First-principles data

We ran HSE06 on NbWRuC (space group P-6m2) and found that its volume is 13.1 Å³/atom.
We ran HSE06 on Zr3V3C5N (space group P4/mmm) (remark: doubtful) and found that its volume is 11.0 Å³/atom.
When CsI (space group P63/mmc) is calculated with LDA, the volume is 64.6 Å³/atom. Experimentally, CsI (Pm-3m) has a volume of 47.62 Å³/atom (diffraction).
We ran r2SCAN on AgScSe2 (space group R-3m) and found that its volume is 22.0 Å³/atom.
We ran PET-MAD-S 1.6 (machine-learned potential) on Pb3SeTe2 (space group Immm) and found that its volume is 33.3 Å³/atom.
We ran PET-OMat-S (machine-learned potential) on Hf2Mo2C3N (space group Pmmm) and found that its volume is 11.4 Å³/atom.
We ran SCAN on ordered NaIn0.5Ga0.5Se2 (space group I-4) (P = 1.5 GPa) and found that its volume is 26.5 Å³/atom.
We ran r2SCAN on Hf2RuPd (space group Fm-3m) and found that its volume is 17.5 Å³/atom.
When Sr2AuN (space group R3m) is calculated with PET-MAD-S 1.6 (machine-learned potential), the volume is 24.1 Å³/atom. As measured, Sr2AuN (Cmcm) has a volume of 23.61 Å³/atom (diffraction).
When A15 W is calculated with HSE06, the volume is 16.1 Å³/atom. Experimentally, it has a volume of 16.42 Å³/atom (diffraction).
When YMoB4 (space group P6/mmm) is calculated with r2SCAN, the volume is 10.1 Å³/atom. As measured, YMoB4 (Pbam) has a volume of 10.51 Å³/atom (diffraction).
We ran MS0 on NbWMo2Si8 (space group P4/mmm) and found that its volume is 13.7 Å³/atom.
When ZnPbP2 (space group I-42d) is calculated with HSE06, the volume is 23.9 Å³/atom.
We ran WC on CsHS3 (space group P21) and found that its volume is 26.7 Å³/atom.
When Rb2Fe3IrAs4 (space group C222) is calculated with PET-OMat-S (machine-learned potential), the volume is 21.6 Å³/atom.
We ran PBEsol on CdZn2S3 (space group Cc) and found that its volume is 20.9 Å³/atom.
We ran SevenNet-l3i5 (machine-learned potential) on LaCo2Si2 (space group Fmmm) and found that its volume is 16.2 Å³/atom. When LaCo2Si2 (I4/mmm) is measured, the volume is 16.27 Å³/atom (diffraction).
When ordered In0.6Ga0.4As0.8Sb0.2 (space group R3m) is calculated with HSE06, the volume is 27.5 Å³/atom.
We ran PBEsol on MgIn2Se4 (space group I-4) and found that its volume is 27.8 Å³/atom.
When NaFeS3 (space group R-3) (-2% (0001) biaxial strain) is calculated with PET-MAD-S 1.6 (machine-learned potential) (remark: doubtful: it relaxed to a cell whose proportions differ from the given one's by over 8%), the volume is 18.6 Å³/atom.
We ran HSE06 on NbHfCN (space group R3m) and found that its volume is 11.4 Å³/atom.
When Lu3FeSb (space group Pm-3m) is calculated with LDA, the volume is 23.0 Å³/atom.
When Fr2NbSeCl5 (space group I4mm) is calculated with r²SCAN+SOC, the volume is 33.5 Å³/atom.
We ran MACE-MPA-0 (machine-learned potential) on Ti4RhPd (space group P4/mmm) and found that its volume is 15.7 Å³/atom.